crystal & symmetry & case & functional & result & measured \\
\hline
PdLa$_4$O$_7$ & C2/m & uniaxial strain ε = +1% along [001] & PET-OMAD-S (machine-learned potential) & mean atomic volume 15.3 A^3/atom & unstrained PdLa4O7 (C2/m): volume = 15.51 Å³/atom (diffraction) \\
C$_4$H$_6$N$_4$O$_4$ & R$\bar{3}$ & at 2 GPa & SCAN+rVV10 & mean atomic volume 8.1 A^3/atom & C4H6N4O4 (R-3) at ambient pressure: volume = 9.41 Å³/atom (293 K, diffraction) \\
Ta2Cr3C2N3 & P3m1 & -0.75% biaxial strain in the (0001) plane & rSCAN & DOS within ~0.2 eV of E$_F$ 0.234 states/eV per atom & - \\
In2HfBr2I4 & C2/m & +3% biaxial strain in the (100) plane & r2SCAN meta-GGA & mean atomic volume 39.7 A^3/atom & - \\